DFT results

With PET-OMat-S (machine-learned potential), we obtain for the lead tin sulfide Pb3SnS4 [P4/mmm] (remark: without LO-TO splitting) a highest zone-center phonon frequency of 217 cm⁻¹.
Calculations on MgMn5SSe5 [Cm] with SevenNet-0 (machine-learned potential) (remark: not the ground state; without LO-TO splitting) yield a highest zone-center phonon frequency of 218 cm⁻¹.
Calculations on Hf2Ti2CN2 [Imm2] with MACE-MPA-0 (machine-learned potential) (remark: without LO-TO splitting) yield a highest zone-center phonon frequency of 549 cm⁻¹.
With r²SCAN, we obtain for P2Se5 [Fdd2] (at the lattice parameters of As2Se5) (remark: without LO-TO splitting) a highest zone-center phonon frequency of 406 cm⁻¹.
With GGA-PBEsol, we obtain for Fe5Ga [C2/m] (+1.6% uniaxial strain along [010]) (remark: without LO-TO splitting) a highest zone-center phonon frequency of 332 cm⁻¹.
With non-SCC DFTB (tight binding), we obtain for c-BN (shear strain of +2.25% between the [110] and [001] directions) (remark: without LO-TO splitting) a highest zone-center phonon frequency of 925 cm⁻¹. Experimentally, unstrained BN (zinc blende (cubic), F-43m) has a highest zone-centre phonon of 1056 cm⁻¹ (Raman scattering).
Calculations on the Ta-Pd compound TaPd2 [I4/mmm] with HSE (remark: without LO-TO splitting) yield a highest zone-center phonon frequency of 224 cm⁻¹.
Calculations on Pb4GeS3Se2 [I4mm] (at the lattice parameters of Pb4SnS3Se2) with r²SCAN (remark: without LO-TO splitting) yield a highest zone-center phonon frequency of 272 cm⁻¹.